| Compound | Symmetry | Theory | Remark | Result | expt. |
|---|---|---|---|---|---|
| Mg3GaAs3 | Pnma, no. 62 | r²SCAN | - | calculated direct band gap 0.72 eV | - |
| Ca2YSbO6 | R3, no. 146 | r²SCAN | - | calculated direct band gap 4.86 eV; calculated band-gap energy (incl. SOC) 4.60 eV | - |
| SmFe3(BO3)4 | R32 | HSE06 | 4f levels left out | calculated direct band gap 3.75 eV | - |
| Cs2CrTe3O12 | R-3m, no. 166 | HSE06 | - | calculated direct band gap 2.45 eV; calculated band-gap energy (incl. SOC) 2.28 eV | - |
| NiFe2Ti3(PO4)6 | P1 | HSE06 | - | calculated direct band gap 2.41 eV | - |
| C16H16N4 | P-1, no. 2 | r²SCAN+rVV10 | - | calculated direct band gap 2.75 eV | - |
| RbCeCdTe3 | Cmcm, no. 63 | HSE06 | - | calculated direct band gap 2.44 eV | - |
| Ba3Br5Cl | C2/c, no. 15 | HSE06 | - | calculated direct band gap 5.90 eV; calculated band-gap energy (incl. SOC) 5.81 eV | - |
| Rb2CuRhCl6 | Fm-3m, no. 225 | HSE06 | - | calculated direct band gap 2.05 eV; calculated band-gap energy (incl. SOC) 1.46 eV | - |
| HoMnTeO6 | C2/c, no. 15 | r²SCAN+U | 4f levels left out | calculated direct band gap 1.63 eV; calculated band-gap energy (incl. SOC) 1.60 eV | - |
| La2CuSbS5 | Cmc21, no. 36 | HSE06 | - | calculated direct band gap 1.23 eV; calculated band-gap energy (incl. SOC) 1.06 eV; calculated direct gap Eg,dir with spin-orbit coupling included 1.20 eV | La2CuSbS5 (Ima2): band gap 2.06 eV |
| FeB2 | Pnma | r²SCAN | - | calculated direct band gap 0.78 eV | - |
| C9H6F3NOS | P21 | HSE06 | - | calculated direct band gap 4.34 eV; calculated band-gap energy (incl. SOC) 4.34 eV | - |
| Ho3NbO7 | P-1 | HSE06 | 4f levels left out | calculated direct band gap 4.46 eV | - |
| SeS | P1, no. 1 | r²SCAN+rVV10 | - | calculated direct band gap 1.82 eV | - |
| LiBaScTe3 | Cmcm, no. 63 | HSE06 | - | calculated direct band gap 1.51 eV; calculated band-gap energy (incl. SOC) 0.99 eV; calculated direct gap Eg,dir with spin-orbit coupling included 1.35 eV | - |